Simulation summary

1. orthorhombic Pb₅Si₂C (space group Cmm2): optB88-vdW mean atomic volume 29.6 Å³ per atom
2. trigonal ZrV₂S₄Se₂ (space group P3̄m1), -0.75% (0001) biaxial strain: SCAN+rVV10 mean atomic volume 20.3 Å³ per atom
3. MoWTi2Si2Ge6 (space group C2): GAM (remark: doubtful: it relaxed to a cell whose proportions differ from the given one's by over 8%) mean atomic volume 14.2 Å³ per atom
4. W5Mo4 (space group I4/mmm), -3% biaxial strain in the (100) plane: EAM (force field) mean atomic volume 15.3 Å³ per atom
5. monoclinic AgZn₂Al₃ (space group P2/m): r2SCAN mean atomic volume 15.8 Å³ per atom
6. chalcopyrite AgGaS₂, +0.75% uniaxial deformation along [001]: r2SCAN mean atomic volume 21.6 Å³ per atom [experimental value: unstrained AgGaS2 (I-42d): volume = 21.30 Å³/atom (diffraction)]
7. monoclinic W₃Ge₅As (space group C2): LDA mean atomic volume 15.0 Å³ per atom
8. rhombohedral Ir₃Au (space group R3̄m): MACE-MPA-0 (machine-learned potential) mean atomic volume 15.1 Å³ per atom
9. hexagonal TaRu₃ (space group P6₃/mmc): HISS mean atomic volume 14.2 Å³ per atom
10. monoclinic LuScO₃ (space group P2₁/m): PET-OMat-S (machine-learned potential) mean atomic volume 12.2 Å³ per atom
11. cubic NbIrSi (space group F4̄3m): PBEsol mean atomic volume 17.0 Å³ per atom [experimental value: NbIrSi (Pnma): volume = 14.76 Å³/atom (diffraction)]
12. TaTiNb4Si4 (space group P4/m): PBEsol mean atomic volume 15.4 Å³ per atom
13. tetragonal ordered TiSi₀.₇₅Ge₀.₂₅S (space group I4̄2m): LDA mean atomic volume 14.3 Å³ per atom
14. zinc-blende ZnSe (space group F-43m), +3% uniaxial strain along [110]: r2SCAN mean atomic volume 23.0 Å³ per atom [experimental value: unstrained ZnSe (F-43m): volume = 22.76 Å³/atom (diffraction)]
15. orthorhombic Bi₂SO₆ (space group Ccce): r²SCAN+D4 mean atomic volume 13.2 Å³ per atom
16. monoclinic V₂S₅ (space group P2₁/m), -0.5% (001) biaxial strain: rVV10 mean atomic volume 20.8 Å³ per atom